DFT results

Formula	Symmetry	Case	Method	Remark	Result	lab value
Zr4CAs4	I4/mmm	-2.4% biaxial strain in the (001) plane	PET-OMat-S (machine-learned potential)	without LO-TO splitting	highest zone-center phonon 345 cm-1	-
Ni3Cu3Sb2	Pmm2	-	PET-OMat-S (machine-learned potential)	-	formation energy -0.02 eV/atom	-
Sn2ZrTiO6	Fm-3m	-	DFT-r2SCAN	-	computed band gap 2.14 eV	-
MnFe5Sn2Ge2	Cm	-	RPBE	doubtful: it includes the strain energy of another functional's geometry	formation energy -0.02 eV/atom	-
antiperovskite MgCo3C	-	-	DFT-PBEsol	-	volume 10.4 Å³/atom	-
Pb2AlNbO6	P4/mmm	uniaxially strained by +2% along [110]	HSE06@PBE	-	computed band gap 2.41 eV	-
ordered InCl0.25I0.75	P3m1	-	DFT (LDA)	doubtful	elastic constant C44 9.81 GPa; Poisson's ratio (Hill average) 0.336	-
ordered GaSe0.5S0.5	P-6m2	uniaxially strained by -2% along [1-100]	PBE+D3(BJ)	-	volume 22.9 Å³/atom	-
ordered Hg0.5Zn0.5S	P2	uniaxially strained by +2.4% along [001]	DFT-r2SCAN	-	computed band gap 0.62 eV	-
MgZnO2	P-4m2	-	DFT (LDA)	doubtful	lowest optical phonon at the zone centre (negative if imaginary) 196.6 cm⁻¹	-
LaTiAl2O6	P4/mmm	-	SevenNet-0 (machine-learned potential)	-	bulk modulus 220 GPa	-
TaNbV4	F-43m	on the lattice of TaNbCr4	DFT-PBEsol	-	density of states within about 0.2 eV of the Fermi level 1.328 states/eV per atom	-
ordered WGe0.25Si1.75	Pm	-	PET-OMat-S (machine-learned potential)	-	shear modulus (Hill average) 153.3 GPa; Young's modulus (Hill average) 369.4 GPa	-
Pb3Si3N8	R3	using the Ge3Si3N8 cell parameters	HSE06@PBE	-	computed smallest direct gap 2.567 eV	-
K3TaNb2O9	Cm	-	DFT-PBEsol	doubtful	hole mass (harmonic mean over directions) 1.821 m_e	-
PbMg5S3Se3	Cm	4 GPa	HSE06@PBE	-	computed smallest direct gap 3.098 eV	-
CdZnO2	R3m	+3% biaxial strain in the (10-10) plane, other dimensions held	PET-MAD-S 1.6 (machine-learned potential)	without LO-TO splitting	highest zone-center phonon 502 cm-1	-
WAl3N2	Imm2	-	DFT-r2SCAN	doubtful	formation energy -0.29 eV/atom	-
In2Ga5P7	R3m	-	PET-OMAD-S+D3(BJ) (machine-learned potential)	without LO-TO splitting	highest zone-center phonon 387 cm-1	-
GeSiO4	Cmmm	-	DFT-r2SCAN	-	lowest optical phonon at the zone centre (negative if imaginary) 194.9 cm⁻¹; mean electronic relative permittivity 3.608	-
MgHgH3F	Amm2	4 GPa	DFT-PBEsol	-	lattice constant a 3.033 Å; lattice constant b 6.283 Å; lattice constant c 6.897 Å; density 6.239 g/cm³; mean distance to the nearest neighbour 1.860 Å; shortest distance from H to its first shell of neighbours 1.759 Å	-
TaNbV	Imma	(001) plane strained biaxially by -0.75%	DFT-PBE	-	longest distance from V to its first shell of neighbours 2.614 Å; strain normal to the (001) plane 0.824 %	-
Pt3Fe	Cmmm	-	DFT-PBE	-	density of states within about 0.2 eV of the Fermi level 0.959 states/eV per atom; mean Fermi velocity 3.851 10⁵ m/s; spin polarisation near the Fermi level -33.96 %; largest spin moment on one atom 3.167 μB	Pt3Fe (Pm-3m): ordered moment 3.3 μB (for Fe, neutron diffraction)
In2AlGaO6	R-3	15 GPa	DFT-PBE	-	lattice constant a 5.211 Å; lattice constant c 12.77 Å; density 7.008 g/cm³; mean distance to the nearest neighbour 1.925 Å; mean distance from the In site to its 3 nearest neighbours 2.062 Å	-